Calculated properties

Q: What does MACE-MPA-0 (machine-learned potential) give for RuAg2Co3 (No. 156) (remark: without LO-TO splitting)?
A: The highest phonon wavenumber at q = 0 (without LO–TO splitting) is 243 cm-1.

Task: estimate the LAK result for a freestanding sheet of InTe.
Answer: IP 5.57 eV

Q: What does HSEsol give for LuTaO4 (C2) (remark: doubtful: it includes the strain energy of another functional's geometry)?
A: The energy relative to the ordered P2/c structure is 74.70 meV/atom.

Q: What does DFT-LDA give for Mn5Co3N2 (Pmm2) (+1.2% shear strain between [010] and [100]) (remark: doubtful)?
A: The theoretical band gap is 0.00 eV.

Task: estimate the PET-MAD-S 1.6+D3(BJ) (machine-learned potential) result for Ba3Sn2TiO9 (No. 123) (biaxial ε∥ = -0.8%, (100) plane).
Answer: V/N 13.4 Å^3/atom

Q: What does GGA-PBEsol give for GeSi3 (No. 156) (pressure: 8 GPa)?
A: The a is 3.771 angstrom, the c is 18.72 angstrom, the ρ is 3.389 g/cm³, the mean nearest-neighbor separation is 2.310 angstrom, the shortest Si nearest-neighbour distance is 2.301 angstrom and the largest Si–ligand distance in the first coordination shell is 2.355 angstrom.

Q: What does GFN1-xTB (tight binding) give for In2Ga3AlN6 (No. 6)?
A: The lowest optical phonon frequency at Γ (imaginary shown as negative) is 65.89 cm-1.

Q: What does r²SCAN give for NiPd3Ge4 (No. 6) (remark: doubtful: it includes the strain energy of another functional's geometry)?
A: The heat of formation is -0.37 eV per atom.

Task: estimate the PBE+D3(BJ) result for MoNbSe4 (No. 187).
Answer: heat of formation -0.75 eV per atom

Q: What does GGA-PBE give for YGaO3 (No. 194)?
A: The average electron effective mass is 0.35 m_e.

Task: estimate the GGA-PBE result for Tl2MgZnH6 (No. 225) (biaxial ε∥ = +1.6%, (110) plane) (remark: doubtful).
Answer: reciprocal of the direction-averaged inverse hole effective mass 0.668 m_e

Q: What does PBE+D3(BJ) give for BiVS4 (P2/m) (on the lattice of BiVSe4)?
A: The mean nearest-neighbor separation is 2.456 angstrom and the d_avg (S site to first-shell neighbours) is 2.413 angstrom.

Q: What does rev-vdW-DF2 give for LiSbO2 (No. 99) (uniaxial strain ∥ [110]: +1.6%) (remark: without LO-TO splitting)?
A: The highest phonon wavenumber at q = 0 (without LO–TO splitting) is 511 cm-1.

Task: estimate the DFT-LDA result for SnP (No. 194) (wurtzite starting geometry) (remark: doubtful).
Answer: density of electronic states g(E) within roughly 0.2 eV on either side of the Fermi level 0.185 states/eV per atom

Task: estimate the GW (G₀W₀@PBE) result for rhombohedral LaOF.
Answer: theoretical band gap 7.04 eV

Q: What does DFT-LDA give for MoVS4 (No. 187) (remark: doubtful)?
A: The V/N is 16.3 Å^3/atom.

Task: estimate the MACE-MPA-0 (machine-learned potential) result for Zn3Ga (No. 71).
Answer: V/N 16.3 Å^3/atom

Q: What does PET-MAD-S 1.6+D3(BJ) (machine-learned potential) give for WO2 (No. 194)?
A: The V/N is 11.8 Å^3/atom.
When WO2 (P21/c) is measured, the volume is 11.09 Å³/atom (diffraction).

Task: estimate the MACE-MPA-0 (machine-learned potential) result for BaPbZr2O6 (No. 6).
Answer: V/N 15.4 Å^3/atom

Task: estimate the r²SCAN result for RuNbN2 (No. 166).
Answer: density of electronic states g(E) within roughly 0.2 eV on either side of the Fermi level 0.391 states/eV per atom and average vF 5.916 10⁵ m/s

Q: What does GGA-PBEsol give for a sheet of ReSeTe?
A: The density of electronic states g(E) within roughly 0.2 eV on either side of the Fermi level is 0.828 states/eV per atom.

Q: What does GLLB-SC give for Ga2AlN3 (No. 156) (applied [1-100]–[0001] shear of +4.5%)?
A: The average electron effective mass is 0.21 m_e.

Q: What does GGA-PBEsol give for CaRuO2Se (P4/mmm) (at 15 GPa) (remark: doubtful)?
A: The maximum local spin moment is 0.001 μB.

Q: What does rev-vdW-DF2 give for ScGeBi3Se7 (No. 156) (applied [0001]–[11-20] shear of +1.8%)?
A: The energy relative to the unstrained structure is 0.470 meV/atom and the shear component of the stress tensor is 0.330 GPa.

Task: estimate the HSE06@PBE result for a freestanding sheet of WMoS2Te2 (+4.8% equibiaxial in-plane strain).
Answer: theoretical direct band gap 1.129 eV

Q: What does GGA-PBEsol give for W6Ag (Fmmm) (+1.6% biaxial strain in the (100) plane)?
A: The largest Ag–ligand distance in the first coordination shell is 3.322 angstrom and the (100) out-of-plane strain is -1.296 %.

Task: estimate the CHGNet 0.3.0 (machine-learned potential) result for NiCuSe2S2 (No. 10) (uniaxial strain ∥ [001]: +1.5%).
Answer: V/N 17.4 Å^3/atom

Q: What does SevenNet-l3i5 (machine-learned potential) give for Li2TaNbO6 (No. 148) (biaxial ε∥ = +1.5%, (0001) plane)?
A: The energy relative to the unstrained structure is 3.419 meV/atom and the ⟨σ∥⟩ (tension positive) is 3.254 GPa.

Task: estimate the PET-OMat-S (machine-learned potential) result for CoSn2 (No. 140) (biaxial ε∥ = -1.5%, (001) plane).
Answer: lowest optical phonon frequency at Γ (imaginary shown as negative) 98.48 cm-1

Q: What does GGA-PBE give for Mo2GeSn (No. 187) (pressure: 4 GPa)?
A: The V/N is 17.2 Å^3/atom.

Task: estimate the GGA-PBE result for Li6F5Br (No. 10) (pressure: 2 GPa).
Answer: largest Li–ligand distance in the first coordination shell 2.287 angstrom and volumetric strain -4.859 %

Task: estimate the PET-OMat-S (machine-learned potential) result for CeRu2Si2 (I4/mmm).
Answer: V/N 17.1 Å^3/atom
Experimentally, it has a volume of 17.15 Å³/atom (diffraction).